Calculations on tetragonal rubidium permanganate (I4_1/a) with DFT (r2SCAN) yield a mean atomic volume of 17 Å³ per atom. As measured, RbMnO4 (Pnma) has a volume of 17.42 Å³/atom (diffraction).
With DFT (r2SCAN), we obtain for rhombohedral TaW4C5 (R-3m) (NM calculation) a shear modulus of 224 GPa and an elastic modulus (E) of 563 GPa.
Calculations on Au2SiS4 (I222) with hybrid DFT (HSE06) yield a theoretical E_g^dir of 1.46 eV.
Calculations on monoclinic Ag3MnF6 (C2/m) with r²SCAN+U (remark: the magnetic order is undecided) yield a net magnetization of 0.0 Bohr magnetons per atom.
Calculations on monoclinic KFeO(SO4) (Cc) with DFT (r2SCAN) yield a ρ of 3.00 g/cm3 and a cohesion energy of 4.55 eV per atom.
With DFT (r2SCAN), we obtain for orthorhombic Ac6CoIn2 (Immm) a site magnetic moment (max.) of 1.39 μB, a μ_0M_s of 0.00 T, a magnitude of the spin polarisation P at the Fermi energy of 0.0 % and a min(E_non-FM) − E_FM of -10 meV per magnetic atom.
Calculations on orthorhombic RbCu2I3 (Cmcm) with rev-vdW-DF2 yield an E_f of -0.6 eV per atom.
Calculations on orthorhombic PdPtS2 (Pmmm) with rev-vdW-DF2 yield an E_f of -0.4 eV per atom.
With DFT (r2SCAN), we obtain for monoclinic NaBaI3 (Cm) an E_f of -1.8 eV per atom.
With DFT (r2SCAN), we obtain for Na2AgPO4 (I-42m) a ρ of 3.80 g/cm3, a ΔE vs. competing phases of 28 meV/atom and a cohesion energy of 4.44 eV per atom.
Calculations on AsCl3 (P212121) with r²SCAN+rVV10 yield a ρ of 2.75 g/cm3, a ΔE vs. competing phases of -297 meV/atom and a cohesion energy of 2.65 eV per atom.
Calculations on tetragonal HoPt2Ge2 (I4/mmm) with DFT (PBE) (remark: 4f moments left out) yield a net magnetization of 0.0 Bohr magnetons per atom.
With hybrid DFT (HSE06), we obtain for Rb2LiPO4 (Cmc21) a theoretical energy band gap of 6.3 eV.
Calculations on hexagonal TaVN2 (P6_3/mmc) with DFT (r2SCAN) yield a site magnetic moment (max.) of 1.48 μB, a μ_0M_s of 0.00 T, a magnitude of the spin polarisation P at the Fermi energy of 0.0 % and a min(E_non-FM) − E_FM of -142 meV per magnetic atom.
Calculations on LiAlSi2O6 (P21212) with DFT (r2SCAN) yield a mean atomic volume of 13 Å³ per atom. In the lab, LiAlSi2O6 (C2/c) shows a volume of 9.73 Å³/atom (293 K, diffraction).
With r²SCAN+rVV10, we obtain for trigonal KAu3Po2 (P-3m1) a ρ of 9.02 g/cm3, a ΔE vs. competing phases of 141 meV/atom and a cohesion energy of 3.05 eV per atom.
Calculations on triclinic Na2Hg3S4 (P-1) with hybrid DFT (HSE06) yield a theoretical energy band gap of 2.9 eV.
Calculations on tetragonal SmMg3Rh2Ag2 (P4/mmm) with DFT (r2SCAN) yield a ρ of 7.45 g/cm3, a ΔE vs. competing phases of 23 meV/atom and an electronic density of states at the Fermi level N(E_F) of 0.35 per eV per atom.
Calculations on tetragonal K3PtH5 (P4/mbm) with DFT (r2SCAN) yield a theoretical E_g^dir of 3.83 eV.
Calculations on rhombohedral Y2Ni3Zn14 (R-3m) with DFT (r2SCAN) yield a ρ of 7.55 g/cm3, a ΔE vs. competing phases of -38 meV/atom, a cohesion energy of 2.60 eV per atom and an electronic density of states at the Fermi level N(E_F) of 0.37 per eV per atom.
With DFT (PBEsol), we obtain for Ir2MnAl (R-3m) a magnetic polarization (J = μ_0M) from PBEsol of 0.00 T.
Calculations on KAgThS3 (Cmcm) with hybrid DFT (HSE06) yield a theoretical E_g^dir of 3.42 eV.
Calculations on cubic LiCu3ZrS4 (P-43m) with DFT (r2SCAN) yield a ρ of 3.95 g/cm3 and a cohesion energy of 4.36 eV per atom.
With DFT (r2SCAN), we obtain for YNi3Al2 (P6/mmm) a mean atomic volume of 15 Å³ per atom.